Calculated properties

* NaScW<sub>2</sub>O<sub>8</sub> [P-3m1, trigonal]: DD-r2SCANH computed band gap 7.32 eV
* RhCoPtAl [Pmmm, orthorhombic], magnetic ordering: UUD: PBEsol largest spin moment on one atom 1.309 μB, energy relative to the parallel start -14.91 meV per Co atom, density of states within about 0.4 eV of the Fermi level 1.219 states/eV per atom, spin polarisation near the Fermi level -13.56 %
* Pb<sub>2</sub>Cd<sub>3</sub>SnS<sub>6</sub> [P3m1, trigonal]: MS-PBEl volume 23.3 Å³ per atom
* V<sub>2</sub>Sn<sub>3</sub>Te<sub>10</sub> [C2/m, monoclinic]: r2SCAN+D3(BJ) volume 29.4 Å³ per atom
* alpha-carbon monoxide [P2<sub>1</sub>3, cubic], under 1 GPa: vdW-DF2 volume 18.2 Å³ per atom
* C<sub>8</sub>H<sub>14</sub>O<sub>4</sub> [P1, triclinic], biaxially strained by +1% in the (010) plane: r2SCAN+D3(BJ) volume 8.1 Å³ per atom; vs experiment: unstrained C8H14O4 (P1): volume = 8.53 Å³/atom (296 K, diffraction)
* LaAu<sub>2</sub>Li<sub>2</sub> [I4/mmm, tetragonal], biaxially strained by -1.6% in the (001) plane: PBEsol+D3(BJ) volume 19.1 Å³ per atom
* W4CoRhAl6 [P-3m1]: PET-OMat-S (machine-learned potential) (remark: without LO-TO splitting) highest zone-center phonon 564 cm⁻¹
* In<sub>5</sub>Al<sub>3</sub>P<sub>4</sub>Sb<sub>4</sub> [R3m, rhombohedral], biaxially strained by +0.8% in the (0001) plane: r²SCAN strain normal to the (0001) plane -0.435 %
* Ta<sub>3</sub>VRh<sub>2</sub> [Fmm2, orthorhombic]: HSE06 computed band gap 0.00 eV
* Pb<sub>7</sub>Si<sub>2</sub>C<sub>3</sub> [P3m1, trigonal]: HSE06 computed band gap 0.00 eV
* Mn4FePtPd4 [P4mm], on the lattice of Mn4FePtNi4: HISS computed band gap 0.00 eV
* Mg<sub>2</sub>In<sub>2</sub>Se<sub>3</sub>Te<sub>2</sub> [P-3m1, trigonal]: rev-vdW-DF2 hole mass (harmonic mean over directions) 0.260 m_e
* Zr<sub>3</sub>ScS<sub>4</sub> [Pm-3m, cubic]: PBEsol volume 17.1 Å³ per atom
* NaScO<sub>2</sub> [P6<sub>3</sub>/mmc, hexagonal]: PBEsol elastic constant C33 192.6 GPa, elastic constant C44 34.33 GPa, Poisson's ratio (Hill average) 0.252, longitudinal speed of sound in a polycrystal 7.469 km/s, transverse speed of sound in a polycrystal 4.301 km/s, elastic Debye temperature 626.1 K
* Ga4AsBi3 [P-43m]: r²SCAN formation energy -0.09 eV per atom
* Co<sub>3</sub>Pd<sub>2</sub>Fe<sub>3</sub> [P3m1, trigonal]: r2SCAN+rVV10 density of states within about 0.2 eV of the Fermi level 0.705 states/eV per atom, spin polarisation near the Fermi level -61.31 %, largest spin moment on one atom 3.082 μB, orbital moment of the most magnetic element 0.060 μB
* Ta<sub>2</sub>WGe<sub>2</sub> [P4/mbm, tetragonal], ε<sub>biax</sub> = +3% in the (001) plane, all other strains zero: mBEEF density of states within about 0.2 eV of the Fermi level 0.587 states/eV per atom
* Pb<sub>2</sub>Sn<sub>2</sub>MgS<sub>5</sub> [R3m, rhombohedral], under 4 GPa: r²SCAN change in volume -5.649 %
* strontium nitride (Sr<sub>3</sub>N<sub>2</sub>) [C2/m, monoclinic], uniaxial ε_[100] = +3%, ε<sub>⊥</sub> = 0: PBEsol computed band gap 0.55 eV
* TiIrCuAl5 [P3m1]: PBEsol density of states within about 0.2 eV of the Fermi level 0.453 states/eV per atom
* Nb<sub>2</sub>Os<sub>3</sub>Sn<sub>2</sub> [R3m, rhombohedral], -1% uniaxial deformation along [0001]: PET-OMat-S+D3(BJ) (machine-learned potential) volume 17.7 Å³ per atom
* Mg<sub>2</sub>SnZnO<sub>4</sub> [P2/m, monoclinic], under 8 GPa: HSE06 computed smallest direct gap 1.917 eV
* cobalt monoboride (CoB) [Pnma, orthorhombic]: r²SCAN lattice constant a 5.116 Å, lattice constant b 3.044 Å, lattice constant c 3.886 Å, density 7.654 g/cm³, mean distance to the nearest neighbour 1.951 Å, shortest distance from B to its first shell of neighbours 1.837 Å; vs experiment: a = 5.243, b = 3.037, c = 3.948 Å (diffraction, on the paper's own axes), density = 7.25 g/cm³ (291 K)
* α-BaZrP<sub>2</sub>O<sub>8</sub>: r2SCAN0 computed smallest direct gap 7.419 eV
* C<sub>4</sub>H<sub>10</sub>N<sub>2</sub>O<sub>4</sub> [P2<sub>1</sub>2<sub>1</sub>2<sub>1</sub>, orthorhombic], under 2 GPa: LDA computed band gap 4.70 eV; vs experiment: C4H10N2O4 (P212121) at ambient pressure: optical gap = 5.1 eV (single crystal, UV-vis absorbance and diffuse reflectance edge)
* TiCoCuIr [F-43m, cubic]: PBEsol lowest optical phonon at the zone centre (negative if imaginary) 20.78 cm⁻¹
* wolframite InTaO4 [P2/c], +1% biaxial strain in the (001) plane, other dimensions held: PBEsol computed band gap 3.48 eV
* TiSn<sub>2</sub>SSe<sub>5</sub> [P3m1, trigonal], at the lattice parameters of HfSn<sub>2</sub>SSe<sub>5</sub>: rev-vdW-DF2 (remark: doubtful: the gap is so narrow that the bands may be inverted) hole mass (harmonic mean over directions) 0.739 m_e
* Rb2SiSb2 [Ibam], +1% biaxial strain in the (010) plane, other dimensions held: HSE06 computed band gap 1.19 eV
* K<sub>2</sub>TaNbO<sub>6</sub> [Cm, monoclinic], uniaxial ε_[001] = +2%, ε<sub>⊥</sub> = 0: TASK (remark: doubtful) hole mass (harmonic mean over directions) 1.686 m_e
* C<sub>4</sub>H<sub>6</sub>Cl<sub>10</sub>Ge<sub>4</sub> [P-1, triclinic], at the lattice parameters of C<sub>4</sub>H<sub>6</sub>Cl<sub>10</sub>Si<sub>4</sub>: HSE06+D3 mean distance to the nearest neighbour 1.667 Å, mean distance from the Ge site to its 4 nearest neighbours 2.062 Å